r2SCAN+rVV10 gives W4Te7Se (Cm) a computed minimum direct band gap of 0.979 eV.
sX-LDA predicts that C₃Br₆ (P1̄) has a computed minimum direct band gap of 3.053 eV.
PBE0 gives RbSrCl3 (P4/mbm) a computed minimum direct band gap of 6.922 eV.
HSE06 gives Cd4SSe2Te (Amm2) a computed minimum direct band gap of 1.068 eV.
HSE06+D3(BJ) gives C₆H₁₄N₂O₁₀ (P1̄) a computed minimum direct band gap of 4.585 eV and a harmonic average of the effective mass of holes over crystal directions of 2.832 m_0.
r²SCAN predicts that Rb₂NaCoH₆ (P3̄m1) has a computed minimum direct band gap of 2.440 eV.
HSE06 gives stannite Cu₂CdSiTe₄ (I4̄2m) a computed minimum direct band gap of 1.308 eV.
LDA predicts that KNbO3 (Pm-3m) has a computed minimum direct band gap of 2.192 eV.
PBEsol gives ε-FeSi (P213) (remark: doubtful: the gap is so narrow that the bands may be crossed or inverted) a computed minimum direct band gap of 0.154 eV. Experimentally, it has a smallest direct gap of 0.08 eV (single crystal, 4.2 K, infrared reflectivity and THz spectroscopy).
GW (G0W0 from HSE06) gives Mg₃Ga₂P₄ (C2/c) (under 6 GPa pressure) a computed minimum direct band gap of 1.825 eV.
HSE06 predicts that PbCdSe2 (P63mc) has a computed minimum direct band gap of 1.773 eV.
SG4 predicts that C52H46O4 (P-1) (at 2 GPa) has a computed minimum direct band gap of 1.841 eV.